Computed values

[PBE+D4] defect stannite ZnIn2Se4 (space group I-42m): cell volume per atom = 27.0 Å3/atom [lab value: ZnIn2Se4 (I-4): volume = 26.60 Å³/atom (diffraction)]